First-principles data

DFT-r2SCAN gives SnSi5 in C222 an enthalpy of formation of 0.1 eV/atom.
vdW-DF gives CaPAsO6 in No. 149 (remark: doubtful: it includes the strain energy of another functional's geometry) an enthalpy of formation of -2.0 eV/atom.
DFT-HSE06 predicts that Au5InF8 in No. 12 has an enthalpy of formation of -1.1 eV/atom.
DFT-PBEsol predicts that CsRuO3 in No. 166 has an enthalpy of formation of -1.3 eV/atom.
PBEsol+D3(BJ)-ATM gives MoAg4 in I4/mmm an enthalpy of formation of 0.2 eV/atom.
MS2 gives InSb4Te7 in P-3m1 (remark: doubtful: it includes the strain energy of another functional's geometry) an enthalpy of formation of -0.1 eV/atom.
DFT-HSE06 gives RbBrCl2 in No. 166 an enthalpy of formation of -1.1 eV/atom. As measured, RbBrCl2 (phase not stated) has a formation enthalpy of -116.2 kcal/mol (298 K).
DFT-r2SCAN gives Cu2CaGeTe4 in No. 82 an enthalpy of formation of -0.4 eV/atom.
DFT-HSE06 predicts that Ba2Ag2HfS5 in C2/m has an enthalpy of formation of -1.5 eV/atom.
DFT (LDA) predicts that titanium orthosilicate in No. 119 (remark: doubtful: it includes the strain energy of another functional's geometry) has an enthalpy of formation of -3.2 eV/atom.
DFT-PBEsol predicts that Au5Cu in No. 189 has an enthalpy of formation of 0.0 eV/atom.
DFT (LDA) predicts that InScSe2 in No. 123 (remark: doubtful: it includes the strain energy of another functional's geometry) has an enthalpy of formation of -1.0 eV/atom.
RPA@r2SCAN gives cobalt trichloride in No. 12 an enthalpy of formation of -0.7 eV/atom.
DFT-r2SCAN gives InAl6P6Sb in No. 160 an enthalpy of formation of -0.6 eV/atom.
DFT-r2SCAN gives Ba4Hf3SnO12 in No. 123 an enthalpy of formation of -3.4 eV/atom.
DFT-PBEsol gives Nb2TaSiGe5 in C2 an enthalpy of formation of -0.4 eV/atom.
optB86b-vdW predicts that Cr3Si in Fm-3m has an enthalpy of formation of -0.1 eV/atom. When Cr3Si (Pm-3n) is measured, the formation enthalpy is -138 kJ/mol (298 K).
DFT-r2SCAN predicts that Bi6WO12 in No. 148 has an enthalpy of formation of -1.6 eV/atom.
DFT-r2SCAN gives Sr2BiTaO6 in No. 38 an enthalpy of formation of -2.6 eV/atom.
SevenNet-l3i5 (machine-learned potential) predicts that ZrTiCu in No. 129 has an enthalpy of formation of -0.2 eV/atom.
DFT-PBEsol gives LiZrCoSi in No. 215 an enthalpy of formation of -0.4 eV/atom.
DFT-PBEsol predicts that USiO4 in I41/amd has an enthalpy of formation of -3.0 eV/atom. Experimentally, it has a formation enthalpy of -1970 kJ/mol (powder, 298 K, oxide melt solution calorimetry).
DFT-PBEsol gives Fr2TeCl6 in No. 225 an enthalpy of formation of -1.4 eV/atom.
vdW-DF predicts that Ga2TeSe in No. 156 has an enthalpy of formation of -0.5 eV/atom.
DFT-PBEsol gives Ca4SnGeSe6 in No. 12 an enthalpy of formation of -1.4 eV/atom.
PET-OMat-S+D3(BJ) (machine-learned potential) predicts that Ga4AlPN6 in R3 has an enthalpy of formation of -0.6 eV/atom.
DFT (LDA) gives C8H6I4 in No. 2 (remark: doubtful: it includes the strain energy of another functional's geometry) an enthalpy of formation of 0.0 eV/atom.
PET-OMAD-S (machine-learned potential) predicts that In2Ga5PAs6 in No. 160 has an enthalpy of formation of -0.3 eV/atom.
PET-MAD-S 1.6 (machine-learned potential) predicts that PdIn3Bi3 in No. 107 has an enthalpy of formation of 0.0 eV/atom.
RPA@r2SCAN gives MgZnS2 in No. 156 (remark: doubtful: it includes the strain energy of another functional's geometry) an enthalpy of formation of -1.4 eV/atom.
DFT-r2SCAN predicts that BaCaMg4As4 in No. 67 has an enthalpy of formation of -1.0 eV/atom.
AM05 predicts that Ta6InBi in No. 200 (remark: doubtful: it includes the strain energy of another functional's geometry) has an enthalpy of formation of 0.2 eV/atom.